Calculated properties

formula, space group, case, functional, result, experiment
orthorhombic ZnGeN2, #33, -, hybrid DFT (HSE06), theoretical largest gap near EF 3.292 eV; theoretical HOMO-LUMO energy gap ΔEHL 3.292 eV, "band gap 3.4 eV (beta-NaFeO2-type orthorhombic, powder, UV-vis diffuse reflectance)"
Cd4Zn2Se3Te3, #156, "mercury substitutional on cadmium (Hg(Cd)) (site 4 of 4), on 1 of 12 sublattice sites", HSE03, theoretical largest gap near EF 0.846 eV; theoretical HOMO-LUMO energy gap ΔEHL 0.846 eV, -
alpha-NiMoO4, -, "lithium substitutional on molybdenum (Li(Mo)) (site 1 of 2), on 1 of 4 sublattice sites", N12, theoretical largest gap near EF 0.363 eV; theoretical HOMO-LUMO energy gap ΔEHL 0.363 eV, "undoped NiMoO4 (C2/m): optical gap 2.81 eV (powder, UV-Vis diffuse reflectance)"
CdZnS2, #115, "neutral oxygen at an interstitial site (O(i)), supercell of 32 atoms", GW (G0W0 from PBEsol), theoretical largest gap near EF 1.841 eV; theoretical HOMO-LUMO energy gap ΔEHL 1.841 eV, -
Mg3Zn3S5Se, #8, -, hybrid DFT (HSE06), theoretical largest gap near EF 3.623 eV; theoretical HOMO-LUMO energy gap ΔEHL 3.623 eV, -
Li3NbO4, I-43m, "Cd substituting for Li, 1 in 12", DFT (PBEsol), theoretical largest gap near EF 2.798 eV; theoretical HOMO-LUMO energy gap ΔEHL 0.092 eV, -
K2ScBiTe4, #10, "chlorine substitutional on tellurium (Cl(Te)) (next to 2 Bi, 3 K and 1 Sc), on 1 of 16 sublattice sites", DFT (r2SCAN), theoretical largest gap near EF 1.522 eV; theoretical HOMO-LUMO energy gap ΔEHL 0.000 eV, -
Mg2AgO6I, R3, -, DFT (LDA), theoretical largest gap near EF 1.986 eV; theoretical HOMO-LUMO energy gap ΔEHL 0.658 eV, -
delafossite CuInO2, #166, -, hybrid DFT (HSE06), theoretical largest gap near EF 1.705 eV; theoretical HOMO-LUMO energy gap ΔEHL 1.705 eV, -
HfZr3O8, I-42m, "neutral Zr-on-Hf antisite, 48-atom cell", DFT (PBEsol), theoretical largest gap near EF 4.095 eV; theoretical HOMO-LUMO energy gap ΔEHL 4.095 eV, -
MgSc2MoO6, #146, "neutral molybdenum-site vacancy (V(Mo)), supercell of 40 atoms", DFT (PBEsol), theoretical largest gap near EF 2.034 eV; theoretical HOMO-LUMO energy gap ΔEHL 0.000 eV, -
ZrS3, #11, "indium substitutional on zirconium (In(Zr)), on 1 of 8 sublattice sites", HSE06+D3(BJ), theoretical largest gap near EF 0.844 eV; theoretical HOMO-LUMO energy gap ΔEHL 0.519 eV; total spin magnetic moment of the cell 1 μ_B; largest local magnetic moment (spin contribution) 0.147 μ_B, "undoped ZrS3 (monoclinic, P21/m): optical gap 2.17 eV (single crystal, optical transmission)"